rhombohedral CrTe$_{2}$F (R$\bar{3}$m, no. 166) was studied in r²SCAN+rVV10, where its magnetic moment equals 0.74 Bohr magnetons per atom.

Within r²SCAN+U, orthorhombic CrTlO$_{3}$ (Pnma, no. 62) is found to have a magnetic moment of 0.00 Bohr magnetons per atom.

Within r2SCAN meta-GGA, monoclinic NpCu$_{2}$Ag$_{2}$S$_{4}$ (C2/m, no. 12) is found to have a magnetic moment of 0.00 Bohr magnetons per atom.

Within r²SCAN+U, orthorhombic MnCu$_{2}$O$_{4}$ (Fddd, no. 70) is found to have a magnetic moment of 0.71 Bohr magnetons per atom.

Within r2SCAN meta-GGA, ScCoGe (P-62m) is found to have a magnetic moment of 0.13 Bohr magnetons per atom.

monoclinic Na$_{2}$Mn(SeO$_{4}$)$_{2}$·2H$_{2}$O (P2$_{1}$/c, no. 14) was studied in r²SCAN+U, where its magnetic moment equals 0.00 Bohr magnetons per atom.

rhombohedral AlCo$_{8}$Zr$_{3}$ (R3m, no. 160) was studied in r2SCAN meta-GGA, where its magnetic moment equals 0.76 Bohr magnetons per atom.

Within r2SCAN meta-GGA, hexagonal Rh$_{3}$Gd$_{7}$ (P6$_{3}$mc, no. 186) is found to have a magnetic moment of 5.36 Bohr magnetons per atom.

Within r²SCAN+U, KNaMnSi4O10 (P-1) is found to have a magnetic moment of 0.00 Bohr magnetons per atom.

monoclinic Fe$_{3}$O$_{10}$P$_{2}$ (P2$_{1}$/c, no. 14) was studied in r²SCAN+U, where its magnetic moment equals 0.00 Bohr magnetons per atom.

orthorhombic CoNiFrF$_{6}$ (Imma, no. 74) was studied in r²SCAN+U, where its magnetic moment equals 0.22 Bohr magnetons per atom.

Within r2SCAN meta-GGA, orthorhombic PtCoFeV (Pmmm, no. 47) is found to have a magnetic moment of 0.47 Bohr magnetons per atom.

orthorhombic PuLu$_{2}$O$_{6}$ (Immm, no. 71) was studied in r²SCAN+U, where its magnetic moment equals 0.00 Bohr magnetons per atom.

Within r²SCAN+U+rVV10, monoclinic ordered Cs$_{0.5}$K$_{0.5}$CoBr$_{3}$ (C2/c, no. 15) is found to have a magnetic moment of 0.00 Bohr magnetons per atom.

VRuAu (P4/nmm) was studied in r2SCAN meta-GGA, where its magnetic moment equals 0.00 Bohr magnetons per atom.

When NiRbF3 (P63/mmc) is measured, the net moment is 0.151 μB/atom (at 4.2 K, from the saturation magnetisation, on a single crystal). hexagonal NiRbF$_{3}$ (P6$_{3}$/mmc, no. 194) was studied in r²SCAN+U, where its magnetic moment equals 0.13 Bohr magnetons per atom.